Simulation summary

| Compound | Symmetry | System | Method | Remark | Result | observed |
|---|---|---|---|---|---|---|
| 36H-SiC | - | biaxially strained by -0.5% in the (0001) plane | PET-OMAD-S+D3(BJ) (machine-learned potential) | - | volume 10.1 Å³/atom | unstrained SiC (P3m1): volume = 10.33 Å³/atom (diffraction) |
| C9H4BrN3S2 | P21/c | - | SevenNet-l3i5+D3(BJ) (machine-learned potential) | doubtful: it relaxed to a cell whose proportions differ from the given one's by over 8% | formation energy 0.08 eV/atom | - |
| HfV2In | P4/mmm | - | r2SCAN | not the ground state; doubtful | density of states within about 0.2 eV of the Fermi level 1.321 states/eV per atom; mean Fermi velocity 2.078 10⁵ m/s; elastic constant C11 148.8 GPa; elastic constant C12 158.0 GPa; elastic constant C13 119.1 GPa; elastic constant C33 152.6 GPa | - |
| Ga2CuPdCa | I-4m2 | pressure: 2.5 GPa | mTASK | - | density of states within about 0.2 eV of the Fermi level 0.386 states/eV per atom | - |
| Cd2Cu4SiGeS8 | Amm2 | - | HSE12s | - | theoretical smallest direct gap 2.155 eV | - |
| Al5Ag3PtIr | P4mm | - | MACE-MPA-0 (machine-learned potential) | - | formation energy -0.39 eV/atom | - |
| GaCuMn4C2 | P-6m2 | - | PBEsol | - | volume 10.5 Å³/atom | - |
| MoTiCN | R3m | - | PET-MAD-S 1.6 (machine-learned potential) | - | formation energy -0.89 eV/atom | - |
| Ni5Fe3 | R-3m | - | PET-OMat-S (machine-learned potential) | - | lowest optical phonon at the zone centre (negative if imaginary) 57.14 cm⁻¹ | - |
| Fe5NiSi2 | P-4m2 | - | AM05 | - | magnetic moment 1.17 μB/atom | - |
| C2H8ClN5O | P-1 | [001] axis strained uniaxially by -4.5% | r²SCAN+D3(BJ) | doubtful | hole mass (harmonic mean over directions) 5.378 m_e | - |
| Al3NiRu2 | P4/mmm | [001] axis strained uniaxially by +1.6% | r2SCAN | - | lattice constant a 2.963 Å; lattice constant c 8.820 Å; density 7.331 g/cm³; mean distance to the nearest neighbour 2.546 Å; shortest distance from Al to its first shell of neighbours 2.533 Å; longest distance from Al to its first shell of neighbours 2.963 Å | - |
| AlMn2TaB4 | Pmmm | - | PBEsol | - | longitudinal speed of sound in a polycrystal 7.459 km/s; transverse speed of sound in a polycrystal 4.549 km/s; elastic Debye temperature 714.5 K | - |
| Mn2PbF6 | P-31m | at the lattice parameters of PbCo2F6 | r2SCAN | - | mean distance to the nearest neighbour 2.117 Å; mean distance from the Mn site to its 6 nearest neighbours 2.078 Å | - |
| AlCuAg | Imma | - | WC | doubtful: it includes the strain energy of another functional's geometry | formation energy -0.13 eV/atom | - |
| Na2H4InO4Cl | P4/nmm | - | PBEsol | - | electron effective mass 0.46 m_e | - |
| In2Cu2Au | I4mm | - | optB88-vdW | doubtful: it includes the strain energy of another functional's geometry | formation energy 0.06 eV/atom | - |
| Pt8Hf | I4/mmm | - | GFN1-xTB (tight binding) | - | volume 18.1 Å³/atom | - |
| Co2Ru3Ni | Amm2 | biaxially strained by +1.5% in the (100) plane | r2SCAN | - | magnetic moment 0.68 μB/atom | - |
| Ni2PdPtFe6 | P4mm | biaxially strained by -3% in the (001) plane | MACE-MPA-0 (machine-learned potential) | - | volume 12.5 Å³/atom | - |
| BiScMg2O6 | R3 | - | LDA | - | electron effective mass 0.50 m_e | - |
| NiAu2InBi | P3m1 | on the lattice of PdAu2InBi | HISS | - | theoretical band gap 0.00 eV | - |
| ZnCd4SeTe4 | R3m | - | SevenNet-l3i5 (machine-learned potential) | - | lowest optical phonon at the zone centre (negative if imaginary) 21.02 cm⁻¹ | - |
| Sn2Pd2Nd | I4/mmm | - | PBEsol+SOC | - | density of states within about 0.2 eV of the Fermi level 1.661 states/eV per atom; largest spin moment on one atom 3.127 μB; largest orbital moment on one atom, in size 2.768 μB | - |